First-principles data

Crystal	Space group	System	Theory	Remark	Result	experiment
Pb2HfSnO6	#87	-	PBE	-	mean atomic volume 14.2 A^3/atom	-
WMo2	P-3m1	+3% uniaxial strain along [0001], other dimensions held	PBEsol	-	mean NN distance 2.727 Å; minimum first-shell distance around W 2.729 Å; maximum first-shell bond length around tungsten 2.800 Å	-
IrCoGeSi	P21	+1.5% uniaxial strain along [100], other dimensions held	LAK	doubtful	DOS within ~0.2 eV of E_F 0.215 states/eV per atom	-
defect chalcopyrite cadmium gallium telluride	-	-	LDA	-	hole effective mass m_h* harmonically averaged over directions 0.192 m0	-
Mo4FeSe8	#216	-	r2SCAN	-	DOS within ~0.4 eV of E_F 0.498 states/eV per atom; spin polarisation in the vicinity of the Fermi level -34.39 %; highest spin magnetic moment among all atomic sites 3.616 μB	-
B20 NiSi	P213	+2% biaxial strain in the (001) plane	PBE	-	mean atomic volume 11.7 A^3/atom	unstrained NiSi (Pnma): volume 12.09 Å³/atom (diffraction)
HfAu	#221	-	MACE-MPA-0 (machine-learned potential)	-	enthalpy of formation -0.42 eV per atom	-
CrHfCN	#123	-	PBE	-	DOS within ~0.2 eV of E_F 0.443 states/eV per atom; average band velocity magnitude at E_F 4.023 10⁵ m/s; spin polarisation in the vicinity of the Fermi level 46.55 %; highest spin magnetic moment among all atomic sites 2.175 μB	-
CoCuAl5	#8	-	PBEsol	-	DOS within ~0.2 eV of E_F 0.370 states/eV per atom	-
vanadium(IV) sulfide	-	atomically thin sheet, lattice parameters set to NbS2 values	LDA	-	work function 6.34 eV	-
B4 magnesium selenide	-	-	PBEsol	-	low-frequency dielectric constant 7.3	-
ordered Mg0.5Hg0.5S	#115	-	PBEsol	-	single-crystal elastic constant C13 51.92 GPa; single-crystal elastic constant C33 65.22 GPa; single-crystal elastic constant C44 24.56 GPa; Hill-averaged Poisson ratio 0.370; polycrystalline longitudinal elastic wave velocity v_l 4.016 km s⁻¹; isotropic aggregate V_S 1.824 km s⁻¹	-
Cr3SnN	R-3m	-3% biaxial strain in the (11-20) plane, other dimensions held	CHGNet 0.3.0 (machine-learned potential)	-	strain energy E_s 23.21 meV per atom; mean in-plane stress (negative in compression) -12.85 GPa	-
ordered Sn0.25Si0.75	#115	+2.25% [110] uniaxial strain	revPBE	-	strain energy E_s 3.465 meV per atom; uniaxial stress (+ tensile, − compressive) 2.065 GPa	-
LiFeNO4	Pnma	-	HSE06	not the ground state	total magnetic moment per atom 0.57 μ_B/atom	-
Co3PbN	Pm-3m	-	PBEsol	-	enthalpy of formation 0.11 eV per atom	-